First-principles data

| formula | symmetry | case | experiment | functional | remark | static dielectric constant κ |
|---|---|---|---|---|---|---|
| TlKSeS | Ima2 | - | - | PBEsol | doubtful | 12.6 |
| SnZnCs2 | Cmcm | - | - | PBEsol | doubtful | 15.4 |
| orthorhombic ZrSrO3 | Pnma | - | static permittivity = 38 (ceramic, 293 K, at 1 MHz) | PBEsol | - | 37.4 |
| Li2K2SeTe | P4mm | - | - | PBEsol | - | 8.7 |
| Ga3Ir3TiHf2Mg3 | Imm2 | +3.6% biaxial strain in the (001) plane, other dimensions held | - | PBEsol | doubtful | 45.1 |
| BeNa2I3Br | Cm | - | - | r²SCAN | - | 6.1 |
| Rb2AsCl5 | I4mm | - | - | r²SCAN | - | 7.2 |
| Zr3GeO8 | I-42m | -1% biaxial strain in the (110) plane | - | PBEsol | - | 24.5 |
| AcLaLi4K2As4 | C2/m | +1% biaxial strain in the (001) plane | - | PBEsol | doubtful | 21.0 |
| YBiF6 | Fm-3m | - | - | r²SCAN | - | 7.4 |
| Ca4AsSeSCl | I-4m2 | - | - | r2SCAN+D3(BJ)-ATM | - | 11.6 |
| ZrLi2Cs2Se4 | C222 | - | - | r²SCAN | - | 8.2 |
| scheelite WSrO4 | - | - | static permittivity = 8.1 (scheelite, ceramic, microwave frequency) | PBEsol | - | 9.4 |
| AlGaHgTe4 | I-4 | - | - | r2SCAN+D3(BJ) | - | 12.7 |
| TaLi7O6 | R3 | +1.2% uniaxial strain along [0001] | - | PBEsol | - | 13.3 |
| Ba3SiS5 | I4/mcm | - | - | r2SCAN+D3(BJ) | - | 14.2 |
| SnZnNa2Se3S | Cm | - | - | r²SCAN | doubtful | 7.6 |
| Ge3Se4O2 | P1 | - | - | PBEsol | - | 13.8 |
| ZnLi2GeTe4 | I-4 | - | - | PBEsol | doubtful | 10.5 |
| SnMgK2S4 | I-42m | - | - | r²SCAN | - | 7.7 |
| Bi2TaNbO8 | C2 | - | - | r2SCAN+D3(BJ) | - | 52.7 |
| Zn2GeSiP4 | I-4 | - | - | r²SCAN | - | 11.7 |
| AlKRbF5 | Pmmm | - | - | PBEsol | - | 5.9 |
| 2H-AlCuO2 | P6_3/mmc | - | AlCuO2 (R-3m): static permittivity = 5.5 (single crystal, along c, polarized infrared reflectance) | r²SCAN | - | 9.0 |
| Zn2Mg3Te5 | I-4m2 | - | - | r²SCAN | - | 8.6 |
| Li2NaKTe2 | P4mm | - | - | PBEsol | - | 11.1 |
| Li2PdO3 | C2/m | - | - | r2SCAN+D3(BJ)-ATM | - | 16.6 |
| AuMgCsSe2 | Cmme | - | - | r²SCAN | - | 8.9 |
| Cs3F2Br | P-3m1 | - | - | r²SCAN | - | 7.6 |
| CsCuC2 | P42/mmc | - | - | r²SCAN | - | 6.8 |
| LuNbO4 | C2/m | - | LuNbO4 (C2/c): static permittivity = 17.4 (ceramic, microwave frequency (GHz)) | PBEsol | - | 38.5 |
| SnMgBaSe4 | P4/nbm | - | - | PBEsol | - | 9.1 |